Within GGA-PBEsol, neutral Vac_K in CsKO (space group C2/m) (36-site supercell) is found to have a cell spin magnetic moment of 1 μB and a largest on-site spin moment of 0.147 μB. Within r²SCAN, a (10-10) film of Mg₅Bi (approximately 8 Å in thickness, {11-20}-oriented in the parent hexagonal frame, aluminum in place of the outermost magnesium) is found to have an E_vac − EF of 3.74 eV. Within GGA-PBEsol, the (11-20) surface of ZrNiSi (space group P6₃mc) (t_film = 4.0 Å) is found to have a mean nearest-neighbour (NN) spacing of 2.353 angstrom, a slab thickness between the outermost nuclei of 2.015 angstrom and a shortest nearest-neighbor distance of 2.344 angstrom. Within HSE, the (110) surface of MgAgP (space group F-43m) (t_film = 4.3 Å) is found to have a valence band maximum below the vacuum level of 4.47 eV. The (001) surface of HfPtGe (space group Pnma) (7.6 Å film) was studied in r²SCAN (remark: doubtful), where its E_vac − EF equals 3.69 eV. The (101) surface of SrCu₄Sn₂ (space group I4/mcm) (t_film = 11.2 Å) was studied in HSE, where its average DOS within approximately ±0.2 eV of the Fermi level equals 0.298 states/eV per atom. Within HSE, the (11-20) surface of CaAlSiH (space group P3m1) (10.3 Å film) is found to have a specific surface energy of 0.99 J m-2. Within DFT-LDA, Ag_Pd in BaPd₂Al₃ (space group P6/mmm) (1 out of 12) is found to have an average DOS within approximately ±0.4 eV of the Fermi level of 0.604 states/eV per atom. RbCdInI₄Br₂ (space group C2) was studied in r²SCAN, where its volume per atom equals 42.5 Å^3/atom. Within HSE, ordered Mg₀.₂₅Zn₀.₇₅S (space group Pmm2) is found to have a theoretical width of the largest electronic gap close to EF of 3.525 eV and a theoretical ε(lowest unoccupied) − ε(highest occupied) of 3.525 eV. Experimentally, Mg0.25Zn0.75S (alloy, P63mc) has a band gap of 3.95 eV (film, 300 K, optical transmission). Within GGA-PBEsol, a neutral Cd vacancy (site 1 of 3) in Cd3Zn2S4Te (space group Imm2) (30-atom cell, from the pure elements) is found to have a defect formation energy of 1.94 eV. Within EAM (force field), AgCu7 (space group I4/mmm) is found to have an incompressibility of 142 GPa. Within GGA-PBEsol, a neutral Mg vacancy in CaMg2La (space group Fm-3m) (32-atom cell, from the pure elements) is found to have a defect formation energy of 1.14 eV. Within r²SCAN, the (110) surface of Mg₃HfPd₄ (space group P4/mmm) (t_film = 11.5 Å) is found to have an average DOS within approximately ±0.2 eV of the Fermi level of 0.441 states/eV per atom. The (010) surface of Ti₄CuSi₄ (space group C2/m) (t_film = 5.4 Å) was studied in HSE, where its theoretical bandgap equals 0.00 eV. Al2TeS (space group P4/mmm) was studied in HSE, where its average DOS within approximately ±0.4 eV of the Fermi level equals 0.281 states/eV per atom. Within DFT-LDA, S_N in Na₅MoNO₄ (space group Cmcm) (1 out of 4) is found to have a cell spin magnetic moment of 1 μB. TaCo₄Ga₃ (space group I4/mmm) was studied in GGA-PBEsol, where its formation enthalpy equals -0.36 eV atom⁻¹. Within r²SCAN, neutral Vac_Pt in MgPt₂Si₂ (space group C2/m) (30-site supercell) is found to have an average DOS within approximately ±0.4 eV of the Fermi level of 0.275 states/eV per atom. Within r²SCAN, the (010) surface of TiSi (space group Cmmm) (t_film = 10.3 Å) is found to have a specific surface energy of 1.21 J m-2. Within r2SCAN+SOC, the (010) surface of Cd4SSe3 (space group C2/m) (5.9 Å film) is found to have an average DOS within approximately ±0.2 eV of the Fermi level of 0.300 states/eV per atom. Within r²SCAN, neutral Ni_Bi in LaNiBi (space group F-43m) (24-site supercell) is found to have a theoretical ε(lowest unoccupied) − ε(highest occupied) of 0.000 eV. The (11-20) surface of Ra2AsI (space group R-3m) (7.4 Å film) was studied in HSE, where its theoretical bandgap equals 0.74 eV. Ti₄Nb₂Ni₉ (space group Cm) was studied in r2SCAN+rVV10, where its average DOS within approximately ±0.4 eV of the Fermi level equals 0.854 states/eV per atom and its energy of mixing ΔE_mix (reference states: Ti₂Ni₃ and Nb₂Ni₃, both in space group C2/m) equals 3.838 meV/atom.